crystal; space group; case; experimental value; functional; remark; result
chalcopyrite zinc germanium diarsenide; I-42d, no. 122; Ni substituting for Zn (Ni_Zn), 6.25% Ni substitution; undoped ZnGeAs2 (I-42d): band gap = 1.15 eV; LC-ωPBE; doubtful; "calculated maximum bandgap in the neighbourhood of the Fermi energy 4.790 eV; calculated energy gap between occupied and unoccupied states 4.790 eV; total spin moment per cell 2 μ_B"
FeGa2Al6; P-62m, no. 189; -; -; r²SCAN; -; enthalpy of formation -0.1 eV per atom